| formula | symmetry | case | functional | remark | result | expt. |
|---|---|---|---|---|---|---|
| β-gallium nitride | - | at 12 GPa | DSH | - | computed band gap 3.84 eV | GaN (zincblende, F-43m) at ambient pressure: band gap = 3.3 eV (0 K, direct) |
| SnVS3Se | P3m1 | on the lattice of SnTaS3Se | rVV10 | - | net magnetic moment 0.18 μB/atom | - |
| monoclinic SrBi2O4 | C2/m | - | DFT-r2SCAN | without LO-TO splitting | highest zone-center phonon frequency 515 cm-1 | - |
| orthorhombic Ta6Te3S | Amm2 | -3% uniaxial strain along [010] | optB86b-vdW | - | density of states within about 0.2 eV of the Fermi level 0.605 states/eV per atom | - |
| monoclinic InGaAl2P3Sb | Cm | - | DFT-r2SCAN | - | volume 23.6 Å³/atom | - |
| rhombohedral PtPbF6 | R-3 | on the lattice of NiPbF6 | PET-OMat-S (machine-learned potential) | - | lowest optical phonon at the zone centre (negative if imaginary) 83.45 cm⁻¹ | - |
| tetragonal MgCeSn | I4/mmm | +3% biaxial strain in the (100) plane | DFT (LDA) | - | density of states within about 0.2 eV of the Fermi level 3.508 states/eV per atom; spin polarisation near the Fermi level 78.03 %; largest spin moment on one atom 0.758 μB | unstrained MgCeSn (Pnma): ordered moment = 1.45 μB (for Ce, 2 K, neutron powder diffraction) |
| tetragonal MgZn4Te5 | I-4m2 | - | DFT-r2SCAN | - | lowest optical phonon at the zone centre (negative if imaginary) 38.63 cm⁻¹; mean electronic relative permittivity 7.162; long-wavelength refractive index (mean over directions) 2.676 | - |
| TaNi | P4/nmm | +0.75% biaxial strain in the (001) plane | DFT-r2SCAN | - | density of states within about 0.2 eV of the Fermi level 0.516 states/eV per atom; mean Fermi velocity 4.627 10⁵ m/s; energy relative to the unstrained cell 1.521 meV/atom; mean in-plane stress, positive in tension 2.296 GPa | - |
| monoclinic Mg3HfZrTiN6 | C2 | - | MACE-MPA-0 (machine-learned potential) | - | formation energy -1.40 eV/atom | - |
| tetragonal fluorine (F) | I4/m | - | HSE06+D3 | doubtful: two programs disagree under rVV10 | lattice constant a 9.488 Å; lattice constant c 3.119 Å; mean distance to the nearest neighbour 1.390 Å | - |
| trigonal strontium nitride hydride (Sr2NH) | P-3m1 | on the lattice of Ba2NH | mTASK | - | computed smallest direct gap 4.011 eV | - |
| monoclinic Cs2KCo3Se6 | C2/m | +2.4% biaxial strain in the (100) plane | MACE-MPA-0 (machine-learned potential) | without LO-TO splitting | highest zone-center phonon frequency 237 cm-1 | - |
| K4ZnSb2 | R-3m | +1% biaxial strain in the (10-10) plane | DFT-r2SCAN | - | strain normal to the (10-10) plane -0.541 % | - |
| tetragonal CoPdPt2N | P4/mmm | - | DFT (LDA) | - | density of states within about 0.2 eV of the Fermi level 1.267 states/eV per atom; spin polarisation near the Fermi level -34.07 %; largest spin moment on one atom 1.044 μB | - |
| tetragonal MgMnCo2 | P4/mmm | - | DFT (LDA) | - | density of states within about 0.2 eV of the Fermi level 0.986 states/eV per atom; mean Fermi velocity 1.806 10⁵ m/s; spin polarisation near the Fermi level 39.79 %; largest spin moment on one atom 1.931 μB | - |